Calculated properties

formula & symmetry & case & functional & remark & result & experiment \\
\hline
Fe$_{2}$Pt & C2/m & at 6 GPa & MGGAC & - & electronic DOS in a window of about ±0.2 eV centered on the Fermi energy 0.627 states/eV per atom; spin polarisation in the vicinity of the Fermi level -58.23 %; highest spin moment of any atom 3.072 μB & - \\
Cu$_{2}$RhBr$_{6}$ & R-3 & on the lattice of Cu2RhCl6 & r2SCAN+D3(BJ) & - & electronic DOS in a window of about ±0.2 eV centered on the Fermi energy 0.675 states/eV per atom; spin polarisation in the vicinity of the Fermi level -97.13 %; highest spin moment of any atom 0.286 μB & - \\
Fe$_{6}$O & P-31m & - & r2SCAN+SOC & - & electronic DOS in a window of about ±0.2 eV centered on the Fermi energy 0.694 states/eV per atom; highest spin moment of any atom 2.928 μB; highest atom-resolved orbital moment m$_{L}$ in absolute value 0.064 μB & - \\
SnTaMoS$_{6}$ & P3m1 & at 1.5 GPa & MS-B86bl & - & electronic DOS in a window of about ±0.2 eV centered on the Fermi energy 0.326 states/eV per atom & - \\
NaAuTe2 & C2/m & - & PBEsol & - & electronic DOS in a window of about ±0.2 eV centered on the Fermi energy 0.173 states/eV per atom; average Fermi velocity 8.924 10⁵ m/s & - \\
hexagonal Co$_{3}$N & - & +1.6% biaxial strain in the (10-10) plane & EV93 & - & electronic DOS in a window of about ±0.2 eV centered on the Fermi energy 1.155 states/eV per atom; spin polarisation in the vicinity of the Fermi level -56.48 %; highest spin moment of any atom 1.063 μB & - \\
Pd$_{6}$CoAl$_{2}$ & Fmmm & -2% biaxial strain in the (001) plane & r2SCAN & doubtful: the cells may be in different spin or electronic states, so their differences needn't come from the stated change & electronic DOS in a window of about ±0.2 eV centered on the Fermi energy 0.679 states/eV per atom; spin polarisation in the vicinity of the Fermi level -57.13 %; highest spin moment of any atom 2.088 μB & - \\
CrSb$_{2}$Se$_{6}$ & R3 & - & HSE06 & - & electronic DOS in a window of about ±0.2 eV centered on the Fermi energy 0.187 states/eV per atom; spin polarisation in the vicinity of the Fermi level -15.52 %; highest spin moment of any atom 3.060 μB & - \\
Ta$_{5}$Sb & P2/m & - & WC & - & electronic DOS in a window of about ±0.2 eV centered on the Fermi energy 0.693 states/eV per atom & - \\
PtAl & R-3m & on the lattice of PtCu & OFR2 & - & electronic DOS in a window of about ±0.2 eV centered on the Fermi energy 0.342 states/eV per atom; average Fermi velocity 7.777 10⁵ m/s & - \\
gamma′-Ni$_{3}$Al & - & - & AM05 & doubtful: the smearing may have much effect on the result & electronic DOS in a window of about ±0.2 eV centered on the Fermi energy 1.187 states/eV per atom; spin polarisation in the vicinity of the Fermi level -8.93 %; highest spin moment of any atom 0.077 μB & ordered moment = 0.075 μB (cubic Cu3Au type (L1_2), for Ni, magnetisation) \\
PtNi6Cu & P4/mmm & - & OFR2 & - & electronic DOS in a window of about ±0.2 eV centered on the Fermi energy 1.210 states/eV per atom; spin polarisation in the vicinity of the Fermi level -66.90 %; highest spin moment of any atom 0.625 μB & - \\
La4CuAg2In & R-3m & - & vdW-DF-C09 & - & electronic DOS in a window of about ±0.2 eV centered on the Fermi energy 1.054 states/eV per atom & - \\
TiAl$_{2}$ & Cmcm & - & r2SCAN & - & electronic DOS in a window of about ±0.2 eV centered on the Fermi energy 0.670 states/eV per atom & - \\
Ti$_{2}$ZnN & P6$_{3}$/mmc & -1% biaxial strain in the (0001) plane & BEEF-vdW & - & electronic DOS in a window of about ±0.2 eV centered on the Fermi energy 0.607 states/eV per atom; ΔE vs. the undeformed cell 2.683 meV/atom; average in-plane stress (tensile positive) -2.770 GPa & - \\
W$_{5}$Mo$_{4}$Fe & P4/mmm & - & r2SCAN & - & electronic DOS in a window of about ±0.2 eV centered on the Fermi energy 0.492 states/eV per atom; spin polarisation in the vicinity of the Fermi level -12.02 %; highest spin moment of any atom 2.483 μB & - \\